| compound | symmetry | case | functional | cell volume per atom [Å3/atom] | measured |
|---|---|---|---|---|---|
| Au4AgIn | C2/m | +0.8% uniaxial strain along [001] | HSE06 | 18.2 | - |
| c-BAs | - | - | GFN1-xTB (tight binding) | 13.1 | volume = 13.63 Å³/atom (diffraction) |